Calculated properties

Formula, Symmetry, Case, Functional, Remark, Result, experimental value
lithium magnesium chloride (Li2MgCl4), Cmmm, -, r2SCAN+D3(BJ), -, one-third of the trace of the high-frequency dielectric tensor 2.790; static refractive index n(0) averaged over directions 1.670, -
GaSbSe, Pm, -, HSE06+D3(BJ), -, V/N 27.6 Å^3/atom, -
titanium rhodium arsenide (TiRhAs), F-43m, -, PBEsol, -, static k value 26.2, -
ordered Zr0.5Ti0.5Ge, P2/m, -, PBEsol, -, minimum optical phonon frequency ω_min at the Γ point (imaginary modes negative) 80.82 cm⁻¹, -
SAt, P-1, -, HSE06+D3(BJ), -, V/N 35.5 Å^3/atom, -
beryllium mercury sulfide (BeHg3S4), I-42m, -1% biaxial strain in the (001) plane, HISS, without LO-TO splitting, top zone-centre optical mode 510 cm⁻¹, -
Al2CO, R-3m, +2% biaxial strain in the (11-20) plane, PBEsol, without LO-TO splitting, top zone-centre optical mode 726 cm⁻¹, -
Li2CaTiO4, I-42m, -, LDA+U, -, single-crystal elastic constant C13 59.34 GPa; single-crystal elastic constant C33 111.5 GPa; single-crystal elastic constant C44 31.09 GPa; Poisson's ratio from the Hill-averaged bulk and shear moduli 0.340; longitudinal wave velocity of the polycrystalline aggregate 6.721 km s⁻¹; aggregate shear-wave velocity VS 3.310 km s⁻¹, -
anatase-type ZrO2, -, -, SevenNet-l3i5 (machine-learned potential), -, max. Γ phonon freq. (computed cell) 769.5 cm⁻¹, -
SnSi6C, P-42m, +2.4% biaxial strain in the (001) plane, SCAN+rVV10, -, V/N 19.0 Å^3/atom, -
calcium hafnium antimonide (CaHfSb), P4/nmm, -, PET-OMAD-S (machine-learned potential), -, single-crystal elastic constant C44 30.13 GPa; Poisson's ratio from the Hill-averaged bulk and shear moduli 0.279; longitudinal wave velocity of the polycrystalline aggregate 3.722 km s⁻¹; aggregate shear-wave velocity VS 2.060 km s⁻¹; elastic Debye temperature θD 232.6 K, -
CuCd2GaSe4, I-4, "-3.6% biaxial strain in the (110) plane, other dimensions held", DD-r2SCANH, -, "theoretical direct gap Eg,dir 1.466 eV", -
calcium manganese oxide (Ca2MnO3), Immm, -, r²SCAN, -, V/N 12.7 Å^3/atom, -
Cd2SeTe, P3m1, -, HSE06, -, theoretical electronic band gap 1.04 eV, -
Nb2CSe2, C2/m, -, HSE06+D3(BJ), -, theoretical electronic band gap 0.00 eV, -
magnesium rhodium boride (MgRh3B), P6_3/mmc, -, PET-OMAD-S (machine-learned potential), -, minimum optical phonon frequency ω_min at the Γ point (imaginary modes negative) 95.90 cm⁻¹, -
zinc-blende MgSe, F-43m, +2.4% biaxial strain in the (111) plane, r²SCAN, -, strain energy 8.470 meV per atom; ⟨σ∥⟩ (tension positive) 2.131 GPa, -
MgCd2S2Se, I-4m2, -, PBE0, -, "theoretical direct gap Eg,dir 3.030 eV", -
MgZrPdGa intermetallic, F-43m, -, OFR2, -, ΔEf -0.56 eV per atom, -
YV2Ga2 intermetallic, I4/mmm, at 20 GPa, PBEsol, -, V/N 15.0 Å^3/atom, -
strontium copper silver phosphide (Sr2CuAgP2), P-6m2, -, PBEsol, -, incompressibility 68 GPa, -
CuGaS2, R-3m, -, HSE06, -, V/N 19.4 Å^3/atom, CuGaS2 (I-42d): volume = 18.75 Å³/atom (diffraction)
Tl3VO4, Imm2, -, MACE-MPA-0 (machine-learned potential), -, V/N 22.1 Å^3/atom, -
ZrTeS4, C2/m, -, RPA@r2SCAN, -, ΔEf -0.89 eV per atom, -